PBE+U gives Mg$_{2}$FeV$_{2}$O$_{8}$ (space group Cmce, no. 64) a net spin moment of 0.31 μ_B/atom.

PET-OMAD-S (machine-learned potential) gives SrAuSi3 (space group I4mm) (+2.25% biaxial strain in the (001) plane) (remark: without LO-TO splitting) an ω$_{max}$(Γ) of 358 cm⁻¹.

DFT-PBE gives CrMoN$_{2}$ (space group P6$_{3}$/mmc, no. 194) (P-3m1 ordering, 25% unlike pairs) (remark: doubtful) an atomic volume of 9.1 Å³ per atom.

revPBE predicts that orthorhombic BaI$_{2}$ (space group Pnma, no. 62) (remark: doubtful: it includes the strain energy of another functional's geometry) has a relative energy vs. the P-62m polymorph of -7.07 meV/atom.

DFT-PBE gives Ag$_{5}$Ti$_{2}$F$_{13}$ (space group C2/m, no. 12) ((001) biaxial strain, ε = +0.5%) a m$_{e}$* of 1.43 m0.

DFT-PBEsol predicts that Fe$_{2}$Ge$_{3}$Si (space group Fmm2, no. 42) (under +4.5% shear between [001] and [010]) has a net spin moment of 0.00 μ_B/atom.

AM05 gives Pd$_{4}$SiGe$_{3}$ (space group R3, no. 146) a computed band gap E$_{g}$ of 0.00 eV.

DFT-PBEsol gives Na2NbBiO6 (space group R3) a ΔH$_{f}$ of -1.88 eV per atom.

DFT-PBE predicts that a two-dimensional (2D) nanosheet of SnSe (keeping the GeSe lattice) has an ionisation energy of 4.03 eV.

DFT (LDA) gives WMoO6 (space group P4212) (remark: without LO-TO splitting) an ω$_{max}$(Γ) of 1063 cm⁻¹.

DFT-PBE predicts that SrHfO$_{3}$ (space group Imma, no. 74) ((001) biaxial strain, ε = +3%) has a m$_{e}$* of 0.59 m0.

PET-OMat-S (machine-learned potential) predicts that Cu$_{3}$PAs (space group Pmm2, no. 25) has an atomic volume of 16.4 Å³ per atom.

revPBE gives In$_{3}$GaO$_{6}$ (space group R3, no. 146) a m$_{e}$* of 0.15 m0.

LDA (VWN) predicts that LiAuSb (space group P4$_{2}$22, no. 93) (remark: doubtful: it includes the strain energy of another functional's geometry) has an energy difference ΔE with respect to the F-43m ordered configuration of 105.0 meV/atom.

WC predicts that SrCaRu2O6 (space group Imm2) (+2% uniaxial strain along [100], other dimensions held) has an average DOS within approximately ±0.2 eV of the Fermi level of 0.507 states/eV per atom, a spin polarization P close to the Fermi level of -31.79 % and a largest single-site spin moment (m$_{max}$) of 1.246 μB.

PBE+D3(BJ) gives Mo₂ReS₈Ti (space group P3m1) ((0001)-plane biaxial strain: +3%) a net spin moment of 0.01 μ_B/atom.

DFT-PBEsol gives Zr3Cu4Ge2 (space group P-62m) (+1% uniaxial strain along [1-100]) an a-axis length of 6.412 Å, a lattice parameter c of 3.959 Å, a D$_{calc}$ of 7.975 g cm⁻³, a mean NN distance of 2.524 Å, a minimum first-shell coordination distance d$_{min}$ of Ge of 2.477 Å and a maximum distance from Ge to its first-shell neighbors of 2.773 Å.

AM05 predicts that Al$_{3}$As$_{2}$Sb (space group I-4m2, no. 119) has a softest optical mode frequency at q = 0 (negative if unstable) of 69.50 cm⁻¹.

r²SCAN+D4 predicts that a two-dimensional (2D) nanosheet of BN (remark: without LO-TO splitting) has an ω$_{max}$(Γ) of 1373 cm⁻¹.

DFT-r2SCAN gives wurtzite ZnS a softest optical mode frequency at q = 0 (negative if unstable) of 73.30 cm⁻¹.

DFT-PBE gives NiAs-type MnSe (space group P6$_{3}$/mmc, no. 194) an a-axis length of 3.786 Å, a lattice parameter c of 6.169 Å, a D$_{calc}$ of 5.809 g cm⁻³ and a mean NN distance of 2.675 Å. As measured, it has a = 3.87, c = 6.3 Å (NiAs type, powder, 4.2 K, neutron diffraction). As measured, MnSe (Fm-3m) has a density of 5.59 g/cm³.

PET-MAD-S 1.6 (machine-learned potential) predicts that Cd$_{5}$Pb$_{3}$Te$_{8}$ (space group Cm, no. 8) has an atomic volume of 36.0 Å³ per atom.

MACE-MPA-0+D3(BJ) (machine-learned potential) predicts that KAuO5 (space group Ibam) (remark: doubtful: it relaxed to a cell whose proportions differ from the given one's by over 8%; without LO-TO splitting) has an ω$_{max}$(Γ) of 791 cm⁻¹.

PET-OMAD-S+D3(BJ) (machine-learned potential) predicts that Ta$_{2}$O$_{5}$ (space group I4/mmm, no. 139) (at 10 GPa) has an atomic volume of 17.4 Å³ per atom. When Ta2O5 (Pmmm) at ambient pressure is measured, the volume is 12.73 Å³/atom (diffraction).

DFT-PBE predicts that GeSiO4 (space group C2221) (+3.6% shear strain between [010] and [100]) has a mean NN distance of 1.666 Å.

DFT-PBEsol predicts that YScInN$_{3}$ (space group Imm2, no. 44) (keeping the YScGaN$_{3}$ lattice) has a m$_{e}$* of 0.36 m0.

DFT-PBE predicts that BaTiO$_{3}$ (space group Pm-3m, no. 221) (keeping the BaSnO$_{3}$ lattice) has a B$_{0}$ of 93 GPa. Measurements on unstrained BaTiO3 (cubic perovskite, Pm-3m) find a bulk modulus of 200 GPa.

revTPSS gives Hf$_{2}$NiCu (space group Amm2, no. 38) (remark: doubtful: it includes the strain energy of another functional's geometry) a ΔH$_{f}$ of -0.28 eV per atom.

DFT-PBE predicts that BaPd$_{2}$As$_{2}$ (space group I4/mmm, no. 139) (initial space group C2/m) (remark: doubtful) has an average DOS within approximately ±0.2 eV of the Fermi level of 0.461 states/eV per atom.

MACE-MPA-0 (machine-learned potential) predicts that Au2Se3 (space group Fdd2) (remark: without LO-TO splitting) has an ω$_{max}$(Γ) of 204 cm⁻¹.

vdW-DF predicts that ZnNi$_{3}$O$_{4}$ (space group R-3m, no. 166) ((0001) biaxial strain, ε = +1%) has a net spin moment of 0.00 μ_B/atom.

PET-OMAD-S (machine-learned potential) predicts that TiSiC$_{2}$ (space group P6$_{3}$mc, no. 186) ((0001) biaxial strain, ε = +1.5%) has an atomic volume of 11.8 Å³ per atom.